Calculated properties

Q: What does LAK give for the (010) surface of AgCuS (Cmcm) (10.3 Å film)?
A: The theoretical energy gap is 0.8 eV.
Experimentally, bulk AgCuS (room-temperature orthorhombic (beta), Cmc21) has a band gap of 0.9 eV (optical diffuse reflectance).

Q: What does DFT (PBE) give for a neutral titanium vacancy defect (Vac_Ti) in rutile TiO2 (P4_2/mnm) (24-atom supercell)?
A: The total spin magnetic moment of the cell is 4 μ_B and the largest local spin magnetic moment μ_spin is 0.952 μ_B.

Q: What does DFT-LDA give for Ga substituting for Pt (next to 6 Cu and 6 Pt) in IrPt2Cu3 (P3m1) (12.5% Ga) (remark: doubtful)?
A: The total spin magnetic moment of the cell is 0.001 μ_B.

Q: What does DFT (PBEsol) give for cubic Ag3Tl (Fm-3m)?
A: The maximum zone-centre vibrational frequency of the computational cell is 125.6 cm^-1.

Task: estimate the HSE06@PBE result for Se substituting for Cl in NaO3Cl (P-1) (1 in 6).
Answer: theoretical largest energy gap near the Fermi level 4.724 eV, theoretical E_LUMO − E_HOMO 1.726 eV, total spin magnetic moment of the cell 1 μ_B and largest local spin magnetic moment μ_spin 0.165 μ_B

Q: What does RPBE give for the (10-10) surface of Ti (P6/mmm) (12.9 Å film)?
A: The electron work function is 3.5 eV.
Measurements on Ti (P63/mmc) find a work function of 4.1 eV (polycrystal, preferred literature value).

Task: estimate the DFT-LDA result for a (111)-oriented surface of cubic Cs2TeCl6 (Fm-3m) (11.6 Å thin film).
Answer: E_vac − E_VBM 6.2 eV

Q: What does DFT (r2SCAN) give for neutral interstitial hydrogen (H_i) in rock-salt HfC (Fm-3m) (supercell of 32 atoms, under hafnium-rich conditions)?
A: The ΔEf is 0.8 eV.

Q: What does DFT (PBE) give for a vanadium substitutional on niobium (site 2 of 2) in orthorhombic Al12Nb3Ta (Pmmm) (site fraction 1/6)?
A: The substitution energy is 0.6 eV.

Task: estimate the revPBE result for a (010)-oriented surface of monoclinic ZrHfN2 (C2/m) (6.5 Å thin film).
Answer: electron work function 2.6 eV

Task: estimate the MS2 result for a silicon substitutional on aluminum (Si_Al) in C54 Al2Ru (dopant: Si, 25%).
Answer: theoretical largest energy gap near the Fermi level 0.509 eV and theoretical E_LUMO − E_HOMO 0.000 eV
In experiments on undoped Al2Ru (Fddd), the band gap is 0.3 eV (polycrystal, 95% dense, Arrhenius fit of resistivity above 500 K).

Q: What does DFT (r2SCAN) give for orthorhombic VSc5ZrTe2 (Amm2)?
A: The density is 5.062 g/cm3, the ⟨dNN⟩ is 2.862 angstrom, the a-axis lattice constant is 3.980 angstrom, the b is 13.40 angstrom, the unit-cell parameter c is 7.656 angstrom and the mean nearest-neighbour (NN) distance of zirconium for a coordination number of 2 is 2.676 angstrom.

Task: estimate the DFT (r2SCAN) result for a germanium substitutional on arsenic (Ge_As) in cubic Os4LaAs12 (Im-3) (site fraction 1/24).
Answer: near-Fermi-level density of states (DOS, window half-width ≈ 0.4 eV) 0.368 states/eV per atom

Q: What does DFT (PBE) give for a zirconium substitutional on yttrium (Zr_Y) in rhombohedral Al2YLaO6 (R32) (site fraction 1/4)?
A: The substitution energy is 3.4 eV.

Q: What does DFT (r2SCAN) give for Sb substituting for S (site 1 of 2) in LiHS (Pmc21) (1 in 8)?
A: The theoretical largest energy gap near the Fermi level is 1.964 eV and the theoretical E_LUMO − E_HOMO is 0.664 eV.

Q: What does DFT (PBE) give for Se substituting for B in HfTiBN (R3m) (25% Se)?
A: The near-Fermi-level density of states (DOS, window half-width ≈ 0.4 eV) is 0.370 states/eV per atom.

Q: What does hybrid DFT (HSE06) give for a (11-20)-oriented surface of rhombohedral Sn2Pb3SSe4 (R3m) (6.4 Å thin film)?
A: The E_vac − E_VBM is 4.7 eV.

Task: estimate the HSE06@PBE result for beta-GaSe (P63/mmc).
Answer: theoretical largest energy gap near the Fermi level 1.563 eV and theoretical E_LUMO − E_HOMO 1.563 eV
When it is measured, the band gap is 2.09 eV (hexagonal).

Q: What does hybrid DFT (HSE06) give for a (001)-oriented surface of rutile SnO2 (6.5 Å thin film)?
A: The theoretical energy gap is 2.2 eV.
In the lab, bulk SnO2 (rutile, P42/mnm) shows a band gap of 3.7 eV (0 K).

Task: estimate the DFT (PBEsol) result for a (100)-oriented surface of tetragonal ZrOS (P4/nmm) (10.7 Å thin film).
Answer: EA 4.4 eV

Task: estimate the DFT (PBEsol) result for a (001)-oriented surface of orthorhombic AgAs2 (Pnnm) (9.1 Å thin film).
Answer: near-Fermi-level density of states (DOS, window half-width ≈ 0.2 eV) 0.407 states/eV per atom

Q: What does DFT (PBE) give for NaAu2 (Fd-3m)?
A: The a-axis lattice constant is 7.936 angstrom.
Experiment gives it a = 7.81 Å (Cu2Mg type (C15)).

Q: What does DFT (PBE) give for Sn substituting for Al in Pt3Al (I4/mcm) (1 in 8)?
A: The a-axis lattice constant is 5.547 angstrom, the unit-cell parameter c is 7.945 angstrom, the ⟨d⟩ from the doped site to its 12 NNs is 2.843 angstrom and the volume change per atom is 1.368 %.

Task: estimate the DFT (r2SCAN) result for alpha-LiBO2.
Answer: a-axis lattice constant 5.826 angstrom, b 4.357 angstrom and unit-cell parameter c 6.376 angstrom
As measured, LiBO2 (P21/c) has a = 5.853, b = 4.346 Å (monoclinic, infinite BO2 chains, single crystal, P2_1/c setting, single-crystal XRD, on the paper's own axes).

Q: What does DFT (r2SCAN) give for a vanadium substitutional on molybdenum in β-MoSi2 (P6_222) (dopant: V, 11.1%)?
A: The a-axis lattice constant is 4.587 angstrom, the unit-cell parameter c is 6.534 angstrom, the ⟨d⟩ from the doped site to its 10 NNs is 2.581 angstrom and the volume change per atom is -0.671 %.

Q: What does DFT-LDA give for CsKAgInCl6 (F-43m) (remark: doubtful)?
A: The hole effective mass (harmonic mean over directions) is 0.547 m0.

Task: estimate the PET-OMat-S+D3(BJ) (machine-learned potential) result for MgTa2O6 (P42/mnm).
Answer: volume 12 Å^3/atom
In experiments on MgTa2O6 (P42/mnm), the volume is 11.38 Å³/atom (diffraction).

Task: estimate the MACE-MPA-0 (machine-learned potential) result for the (010) surface of Cu2CdSnO4 (C2/m) (6.5 Å film).
Answer: γ_surf 0.7 J m⁻²

Q: What does rev-vdW-DF2 give for monoclinic MnPS3 (C2/m) (remark: not the ground state)?
A: The enthalpy of formation is -0.5 eV per atom.

Task: estimate the DFT (PBEsol) result for trigonal HgSrBaAs2 (P3m1).
Answer: a-axis lattice constant 4.607 angstrom, unit-cell parameter c 8.152 angstrom, density 6.375 g/cm3, ⟨dNN⟩ 2.987 angstrom and shortest interatomic distance 2.744 angstrom

Task: estimate the rSCAN result for a neutral phosphorus vacancy defect (Vac_P) in rhombohedral Al2PAs (R3m) (-1% equibiaxial strain in (0001) ∥ cubic {111}, supercell size: 28 atoms).
Answer: total spin magnetic moment of the cell 1 μ_B and largest local spin magnetic moment μ_spin 0.065 μ_B

Task: estimate the DFT (PBEsol) result for a tungsten substitutional on tantalum (W_Ta) in tetragonal Ta4BC (P4/mcc) (site fraction 1/16) (remark: doubtful: the cells may differ in a second way, such as a distortion that only some of them made, so their differences needn't come from the stated change).
Answer: near-Fermi-level density of states (DOS, window half-width ≈ 0.4 eV) 0.428 states/eV per atom